monoclinic Na5Lu6AuS12 in C2, #5 was studied in HSE06, where its calculated band gap equals 3.11 eV.

LiCaAu in F-43m was studied in r2SCAN, where its calculated band gap equals 0.00 eV. When LiCaAu (Pnma) is measured, the band gap is 0 eV (metallic, no gap).

orthorhombic K2HfO3 in Pnma, #62 was studied in DD-RSH-CAM with spin-orbit coupling, where its calculated band gap equals 7.19 eV.

Within HSE06, rock salt magnesium sulfide is found to have a calculated band gap of 3.80 eV.

cubic Ni4Al3Si5 in P-43m, #215 was studied in r2SCAN, where its calculated band gap equals 0.00 eV.

K2Pd7Sb2 in P321 was studied in r2SCAN+rVV10, where its calculated band gap equals 0.00 eV.

tetragonal MnCu5Be2 in P4/mmm, #123 was studied in r2SCAN, where its calculated band gap equals 0.00 eV.

rhombohedral RbNa2Ag3Sb2 in R-3m, #166 was studied in HSE06, where its calculated band gap equals 0.98 eV.

K2Au2ZrTe4 in C2/m was studied in HSE06, where its calculated band gap equals 0.00 eV.

Within r2SCAN, trigonal Pt2GeTe in P3m1, #156 is found to have a calculated band gap of 0.00 eV.

Within DD-r2SCANH, trigonal C11H9O10 in P-3, #147 is found to have a calculated band gap of 8.12 eV.

Within DD-RSH-CAM with spin-orbit coupling, cubic ordered Cs0.75Rb0.25H in Im-3m, #229 is found to have a calculated band gap of 4.31 eV.